DFT results

tetragonal ordered BaMg$_2$Zn$_{0.5}$Cd$_{0.5}$Au in P4mm, 2 + 2 superlattice by HSE06 -> mean atomic volume 26.9 Å³ per atom
1T-HfTe2 in P-3m1 by SCAN+rVV10 -> mean atomic volume 30.6 Å³ per atom
tetragonal Zr$_4$CoRh intermetallic in P4/mmm, 1 + 1 superlattice by r²SCAN -> mean atomic volume 19.0 Å³ per atom
monoclinic Br$_2$ILa in P2$_1$/m by MACE-MPA-0 (machine-learned potential) -> mean atomic volume 35.0 Å³ per atom
NbMoCN in P-6m2, 4 + 4 superlattice by TM -> mean atomic volume 10.7 Å³ per atom
SrAuSnPb in Amm2, 1 + 1 superlattice by PET-OMAD-S (machine-learned potential) -> mean atomic volume 28.4 Å³ per atom
orthorhombic lithium gold sulfide (LiAuS) in Cmcm by PET-OMAD-S (machine-learned potential) -> mean atomic volume 21.9 Å³ per atom; vs measured: LiAuS (Fddd): volume = 18.69 Å³/atom (153 K, diffraction)
Zr6Ge2N in P-31m by PBEsol -> mean atomic volume 19.9 Å³ per atom
tetragonal FePtAuCu intermetallic in I$\bar{4}$m2 by r²SCAN -> mean atomic volume 14.2 Å³ per atom
hexagonal titanium sulfide (TiS) in P$\bar{6}$m2 by r²SCAN -> mean atomic volume 14.9 Å³ per atom; vs measured: TiS (R-3m): volume = 14.86 Å³/atom (diffraction)
cubic YOs$_2$ intermetallic in Fd$\bar{3}$m by PBEsol -> mean atomic volume 17.6 Å³ per atom
orthorhombic MgHfZrIn intermetallic in Pmma, 1 + 1 superlattice by PET-OMAD-S (machine-learned potential) -> mean atomic volume 20.9 Å³ per atom
Ca6SiGeO2 in P4/mmm, 1 + 1 superlattice by SevenNet-0+D3(BJ) (machine-learned potential) -> mean atomic volume 20.3 Å³ per atom
cubic yttrium hafnium oxide (Y$_3$HfO) in Pm$\bar{3}$m by MACE-MPA-0 (machine-learned potential) -> mean atomic volume 22.7 Å³ per atom
monoclinic Hg$_2$MgS$_2$Se$_4$Zn$_3$ in Cm by r²SCAN -> mean atomic volume 24.2 Å³ per atom
Ti2Cu5Ni5 in Pmma, 2 + 2 superlattice by r²SCAN -> mean atomic volume 11.6 Å³ per atom
orthorhombic ordered Cs$_{0.5}$Rb$_{1.5}$PtBi$_2$ in Amm2 by HSE06 -> mean atomic volume 39.3 Å³ per atom
tetragonal Co$_2$GeHfSi in I4mm, 3 + 3 superlattice by MACE-MPA-0 (machine-learned potential) -> mean atomic volume 14.0 Å³ per atom
trigonal SeTeZr in P$\bar{3}$m1 by rev-vdW-DF2 -> mean atomic volume 27.7 Å³ per atom
rhombohedral niobium molybdenum sulfide (NbMoS$_4$) in R3m, 1 + 1 superlattice by r2SCAN+rVV10 -> mean atomic volume 18.6 Å³ per atom
orthorhombic WRh intermetallic in Pmma by PBEsol -> mean atomic volume 14.4 Å³ per atom
C15 TaV$_2$ in Fd$\bar{3}$m by LDA -> mean atomic volume 14.2 Å³ per atom; vs measured: volume = 15.29 Å³/atom (diffraction)
hexagonal lutetium scandium selenide (LuScSe$_2$) in P$\bar{6}$m2, 2 + 2 superlattice by r²SCAN -> mean atomic volume 21.4 Å³ per atom
orthorhombic cobalt silicide (CoSi) in Pnma by PET-OMat-S (machine-learned potential) -> mean atomic volume 11.7 Å³ per atom